Calculated properties

PET-MAD-S 1.6 (machine-learned potential) predicts that cubic Se in Pm-3m (remark: doubtful: it includes the strain energy of another functional's geometry) has an energy per atom referenced to the C2/m structure of 5.35 meV atom⁻¹.
PET-OMat-S (machine-learned potential) gives hexagonal LaAgO2 in P-6m2 a mean atomic volume of 18 Å³/atom.
DFT (PBEsol) gives L10 NiFe in P4/mmm (at 3 GPa) a cell length a of 2.454 angstrom, a unit-cell parameter c of 3.521 angstrom, a density ρ of 8.966 g cm⁻³, an average nearest-neighbor distance ⟨dNN⟩ of 2.454 angstrom, a minimum first-shell distance around Ni of 2.454 angstrom and a longest Ni bond length in the first coordination shell of 2.472 angstrom. When NiFe (P4/mmm) at ambient pressure is measured, a = 2.533, c = 3.582 Å (diffraction). When NiFe (tetrataenite, P4/mmm) at ambient pressure is measured, the density is 8.275 g/cm³ (calculated from cell).
WC gives orthorhombic Mg2CuO3 in Immm a calculated band gap Eg of 0.0 eV.
GFN1-xTB (tight binding) gives Cu4ICl3 in P-43m (remark: without LO-TO splitting) a top zone-centre optical mode of 238 cm^-1.
DFT (PBE) predicts that L12 Zr3Al has a mean atomic volume of 21 Å³/atom. When it is measured, the volume is 21.18 Å³/atom (diffraction).
MACE-MPA-0 (machine-learned potential) predicts that zinc-blende HgSe in F-43m (on the lattice of CdSe) (remark: without LO-TO splitting) has a top zone-centre optical mode of 111 cm^-1. When unstrained HgSe (F-43m) is measured, the highest zone-centre phonon is 133 cm⁻¹ (90 K, Raman scattering).
MACE-MPA-0 (machine-learned potential) predicts that rhombohedral Ga3Al4P4As3 in R3m (remark: without LO-TO splitting) has a top zone-centre optical mode of 413 cm^-1.
DFT (PBE) predicts that tetragonal perovskite BaTiO3 (+2.4% uniaxial strain along [001], other dimensions held) has an average nearest-neighbor distance ⟨dNN⟩ of 2.091 angstrom, a minimum first-shell distance around Ti of 1.803 angstrom and a longest Ti bond length in the first coordination shell of 2.012 angstrom.
DFT (PBEsol) gives rhombohedral MgGeN2 in R3m (-0.75% biaxial strain in the (0001) plane) a lowest zone-center optical phonon frequency (negative if imaginary) of 147.5 cm^-1.
DFT (PBE) gives monoclinic Sn2Pb3Si3 in Pm an average DOS within approximately ±0.2 eV of the Fermi level of 0.414 states/eV per atom.
HSE06 hybrid DFT gives orthorhombic ScNbO4 in Cmmm (+6.75% shear strain between [001] and [100]) a calculated band gap Eg of 3.4 eV. Experiment gives unstrained ScNbO4 (monoclinic wolframite-type, P2/c) a band gap of 4.8 eV (powder, UV-vis diffuse reflectance).
PW91 predicts that monoclinic TaMoS4 in Cm (-1.5% biaxial strain in the (100) plane) has an average DOS within approximately ±0.2 eV of the Fermi level of 0.471 states/eV per atom.
LAK gives cubic Li2CdPb in F-43m a mean atomic volume of 22 Å³/atom. Experiment gives it a volume of 19.97 Å³/atom (diffraction).
PBE+D3 predicts that orthorhombic B3N2P in Imm2 has a mean atomic volume of 8 Å³/atom.
HSE06@PBE gives monoclinic PbGeO2 in Cm (on the lattice of SnGeO2) a calculated Eg^dir of 2.477 eV.
rSCAN predicts that orthorhombic NiCu in Cmmm (remark: doubtful: it includes the strain energy of another functional's geometry) has a ΔE relative to the CuPt-type structure of 49.69 meV atom⁻¹.
HSEsol predicts that orthorhombic HfSnSi4Ge6 in C222 (remark: doubtful: the step to a band edge, which was taken from another method's bands, may not hold here) has a calculated band gap Eg of 0.7 eV.
r2SCAN meta-GGA gives tetragonal GaAl2PAs2 in I-4m2 an average electron effective mass of 0.34 m_e.
DFT-LDA gives tetragonal Mo6PtNi in P4/mmm (on the lattice of Fe6PtNi) an average DOS within approximately ±0.2 eV of the Fermi level of 0.959 states/eV per atom.
revPBE+D3(BJ) predicts that rhombohedral Mg2SnGeO6 in R3 has a directionally averaged hole effective mass (harmonic mean) of 2.053 m_e, a shear modulus (VRH average) of 88.15 GPa, a Hill-averaged Young's modulus of 221.4 GPa, an elastic modulus C11 of 310.5 GPa and an elastic modulus C12 of 117.9 GPa.
DFT (PBE) predicts that a freestanding sheet of HfTaSe4 has an E_f of -1.1 eV atom⁻¹.
DFT-LDA gives A15 Ta3Au in Pm-3n (+1.5% biaxial strain in the (001) plane) an average DOS within approximately ±0.2 eV of the Fermi level of 1.371 states/eV per atom, an E_strained − E_unstrained of 11.84 meV atom⁻¹ and an average in-plane stress (σxx + σyy)/2 (tensile > 0) of 7.193 GPa.
vdW-DF predicts that cubic K2VNbO6 in Fm-3m (remark: doubtful: it includes the strain energy of another functional's geometry) has an E_f of -2.6 eV atom⁻¹.